Computed values

crystal & symmetry & system & theory & remark & top optical phonon [cm-1] & expt. \\
\hline
cotunnite-type magnesium hydride & - & - & r²SCAN & without LO-TO splitting & 1296 & - \\
TaS2 (tantalum(IV) sulfide) & - & nanosheet & PBE & without LO-TO splitting & 366 & - \\
BaCaTi2O6 & P4/mmm & +1.5% biaxial strain in the (001) plane & PBEsol & without LO-TO splitting & 786 & - \\
WSeTe & - & nanosheet, +4.8% biaxial strain in its plane & rev-vdW-DF2 & without LO-TO splitting & 258 & - \\
orthorhombic TiAl (titanium aluminide) & Cmmm, #65 & on the lattice of MoAl & PET-OMAD-S (machine-learned potential) & without LO-TO splitting & 375 & - \\
YAlO3 & R3m & - & MACE-MPA-0+D3(BJ) (machine-learned potential) & without LO-TO splitting & 737 & - \\
rock-salt TiN & Fm-3m & +2% biaxial strain in the (110) plane & MEAM (force field) & without LO-TO splitting & 542 & - \\
AlBNAs & Pmm2 & - & PBEsol & without LO-TO splitting & 872 & - \\
cubic YSn3 & Fm-3m, #225 & on the lattice of YCd3 & SevenNet-0 (machine-learned potential) & without LO-TO splitting & 107 & - \\
As2Te3 (arsenic tritelluride) & - & nanosheet, -0.75% uniaxial strain along a shortest lattice vector & PBEsol & without LO-TO splitting & 211 & - \\
trigonal Ga2AlAs3 & P3m1, #156 & -1% uniaxial strain along [11-20] & PBEsol & without LO-TO splitting & 365 & - \\
tetragonal PbSnO2 & P4mm, #99 & - & SevenNet-l3i5+D3(BJ) (machine-learned potential) & without LO-TO splitting & 426 & - \\
tetragonal Sn2Pb3Ge5 & I-4m2, #119 & - & PET-OMat-S (machine-learned potential) & without LO-TO splitting & 200 & - \\
tetragonal YScAs2 & P4/mmm, #123 & - & PBEsol & without LO-TO splitting & 237 & - \\
Ti2CSn MAX phase & P6_3/mmc, #194 & +0.8% biaxial strain in the (0001) plane & PET-MAD-S 1.6 (machine-learned potential) & without LO-TO splitting & 559 & - \\
B2 AuMg & Pm-3m & - & PBEsol & without LO-TO splitting & 206 & - \\
GaSe (gallium(II) selenide) & - & nanosheet, +1.6% biaxial strain in its plane & PBEsol & without LO-TO splitting & 306 & - \\
cubic NiCu2 & Fm-3m, #225 & - & PBE & without LO-TO splitting & 253 & - \\
tetragonal CsKMgS2 & P-4m2, #115 & - & r²SCAN & without LO-TO splitting & 278 & - \\
wurtzite magnesium telluride & - & - & r²SCAN & without LO-TO splitting & 266 & - \\
rhombohedral CdBe4S5 & R3m, #160 & - & PET-MAD-S 1.6 (machine-learned potential) & without LO-TO splitting & 658 & - \\
rhombohedral KSbV2O8 & R-3, #148 & - & PET-OMat-S (machine-learned potential) & without LO-TO splitting & 995 & - \\
tetragonal GeBi2Te4 & I-4m2, #119 & - & GFN1-xTB (tight binding) & without LO-TO splitting & 148 & GeBi2Te4 (R-3m): highest zone-centre phonon = 152 cm⁻¹ (single crystal, 300 K, Raman scattering) \\
cubic LAO & Pm-3m, #221 & +1.6% biaxial strain in the (001) plane & PBEsol & without LO-TO splitting & 715 & - \\